compound, symmetry, system, method, remark, CBM depth below vacuum [eV], observed
NaGaTe2 (sodium gallium telluride), I4/mcm, "(101) slab, 10.4 Å slab", HSE06@PBE, -, 3.80, -
cadmium chloride, R-3m, "isolated sheet, 2 monolayers", revPBE+D3(BJ), -, 4.03, -
rocksalt cesium chloride, -, "(001) slab, 14.2 Å slab", r²SCAN, -, 0.71, -
SnSb2Te4, R-3m, "isolated sheet, number of layers: 1", rVV10, -, 4.47, -
Al2AsSb, P3m1, "(11-20) slab, 10.4 Å slab", MS2, -, 3.95, -
β-gallium oxide, C2/m, "(100) slab, 11.9 Å slab", GGA-PBEsol, -, 4.88, "electron affinity = 4 eV (single crystal, (100) face, photoemission spectroscopy)"
Na3YCl6, R-3, "(11-20) surface, 10.5 Å film", GGA-PBEsol, -, 2.60, -
Li2ZrMoO6 (lithium zirconium molybdenum oxide), R-3, "(11-20) slab, 7.6 Å slab", vdW-DF2, -, 5.03, -
cadmium telluride, -, "(110) slab, 7.0 Å slab", vdW-DF-C09, -, 3.56, "CdTe (cubic, F-43m): electron affinity = 4.28 eV"
HgSnN2 (mercury tin nitride), R3m, "(11-20) slab, 3.6 Å slab", GGA-PBEsol, -, 4.59, -
HfSnO4, Cmmm, "(100) surface, 6.8 Å film", r²SCAN, -, 5.67, -
Ge2SSe, Pmc2_1, "isolated sheet, number of layers: 1", LDA, -, 3.53, -
scandium aluminate, R3c, "(11-20) slab, 10.1 Å slab", GGA-PBEsol, -, 2.77, -
MgScGaO4 (magnesium scandium gallium oxide), R3m, "(11-20) slab, 8.2 Å slab", GGA-PBEsol, "doubtful: the cells may differ in a second way, such as a distortion that only some of them made, so their differences needn't come from the stated change", 2.68, -
MgZnO2, Pmn21, "(100) surface, 4.9 Å film", GGA-PBEsol, -, 3.45, -
CdZnTe2 (cadmium zinc telluride), R3m, "(11-20) slab, 6.8 Å slab", GGA-PBEsol, -, 3.72, -
NaLiNb2Br12 (sodium lithium niobium bromide), Pc, "isolated sheet, number of layers: 1", r2SCAN+rVV10, doubtful, 5.27, -
orthorhombic calcium manganite, -, "(100) slab, 10.6 Å slab", LDA, not the ground state, 5.31, -
Pt3SSe5, -, "N substituting for S in a sheet, 1 in 4", LDA, doubtful, 5.17, -
1T-tin diselenide, -, "isolated sheet, 3 monolayers", PBE+D3(BJ), -, 5.25, SnSe2 (P-3m1): electron affinity = 5.18 eV (n-type)
Sb2Se3, -, sheet, PBE+D3(BJ), -, 4.83, -
BiSbTe3, P2_1/m, "isolated sheet, number of layers: 1", rVV10, -, 4.47, -
lithium nitride, P6/mmm, "(11-20) slab, 12.6 Å slab", GGA-PBEsol, -, 2.93, -
Ga2TeS, -, isolated sheet, r²SCAN, doubtful, 3.72, -